Calculated properties

Within DFT-r2SCAN, WHf2MgC4 (R3m) is found to have a ρ of 10.77 g/cm^3, a decomposition energy (negative if stable) of 279 meV atom⁻¹, an E_coh per atom of 6.92 eV/atom and a density of states at the Fermi energy of 0.21 per eV per atom.
CsCa2Cl5 (P-1) was studied in r2SCAN+rVV10, where its ΔHf equals -2.68 eV/atom.
Within HSEsol, Sn2CdF9 (P-1) is found to have a computed Eg^dir of 4.04 eV, a computed Eg (with SOC) of 4.02 eV, a ρ of 4.25 g/cm^3 and a decomposition energy (negative if stable) of 5 meV atom⁻¹.
Within DFT-r2SCAN, the (131) surface plane of ZnS2H2 (Fdd2) is found to have a specific surface energy of 0.33 J/m2.
Within r2SCAN+rVV10, SrCrO4 (strontium chromate(VI)) (Ia-3d) is found to have a B0 of 50 GPa.
Within HSEsol, Sn3Li2Br8 (P-1) is found to have a magnetization M of 0.00 μB/atom.
Within DFT-r2SCAN, Rh3ScGe2 (P-3m1) is found to have a magnetization M of 0.00 μB/atom.
AuAgY2O4 (P-6m2) was studied in DFT-HSE06, where its computed Eg^dir equals 3.68 eV and its computed Eg (with SOC) equals 3.25 eV.
Within DFT-PBEsol, ZrN (zirconium(III) nitride) (P63/mmc) is found to have a modulus of rigidity of 175 GPa and an elastic modulus of 431 GPa. Experiment gives ZrN (Fm-3m) a Young's modulus of 392 GPa (polycrystal, sound velocity). Experiment gives ZrN (NaCl type, Fm-3m) a shear modulus of 159 GPa.
CuRa4AsS3 (P63/mmc) was studied in DFT-r2SCAN, where its ΔHf equals -1.75 eV/atom.
Within HSE06 with spin-orbit coupling where it matters, averaged at 300 K, over all directions, MgCu2SiTe4 (I-42m) (carriers: holes) is found to have a ⟨mh*⟩ (HSE06) of 0.45 m0.
Within r2SCAN+rVV10, SbO5As (P4/n) is found to have an atomic volume of 11.5 Å3/atom. In experiments on SbO5As (P212121), the volume is 14.04 Å³/atom (diffraction).
La4K4Cs8H3F21 (P-1) was studied in DFT-r2SCAN, where its magnetization M equals 0.00 μB/atom.
Within DFT-r2SCAN, Co3MnTaSc (R3m) is found to have a maximum local moment m_max of 2.74 μB, a magnetic polarization J of 0.78 T, a magnitude of the spin polarisation P at the Fermi energy of 12 % and an energy advantage of parallel spin alignment over the best alternative arrangement of 53 meV per magnetic atom.
Within DFT-r2SCAN, HfMgGe3O9 (R-3) is found to have a magnetization M of 0.00 μB/atom.
HgPd3 (P63/mmc) was studied in DFT-r2SCAN, where its ρ equals 13.35 g/cm^3, its decomposition energy (negative if stable) equals 22 meV atom⁻¹, its E_coh per atom equals 3.34 eV/atom and its density of states at the Fermi energy equals 1.06 per eV per atom.
Sr6NaO6F (R-3) was studied in QSGW, where its minimum direct band gap (QSGW) equals 7.58 eV.
TiB3O6 (P63cm) was studied in DFT-r2SCAN, where its ΔHf equals -2.68 eV/atom.
Within DFT-r2SCAN, Hf2CsN3 (P63/mmc) is found to have a ΔHf of -1.47 eV/atom.
IrSc7Bi5La3O24 (P1) was studied in DFT-r2SCAN, where its ρ equals 7.45 g/cm^3, its decomposition energy (negative if stable) equals 49 meV atom⁻¹ and its E_coh per atom equals 5.98 eV/atom.
Within DFT-r2SCAN, ZrTm2N3 (P-3m1) is found to have a modulus of rigidity of 163 GPa and an elastic modulus of 390 GPa.
Within DFT-r2SCAN, a neutral N vacancy in CdGa35Al3N39 (R3) (N-rich) is found to have a formation energy of 0.35 eV.
BeHg3Se4 (I-42m) was studied in r2SCAN+rVV10, where its atomic volume equals 25.3 Å3/atom.
Ir2Li2B (P4/mbm) was studied in DFT-r2SCAN, where its ρ equals 10.34 g/cm^3, its decomposition energy (negative if stable) equals 97 meV atom⁻¹, its E_coh per atom equals 5.08 eV/atom and its density of states at the Fermi energy equals 0.60 per eV per atom.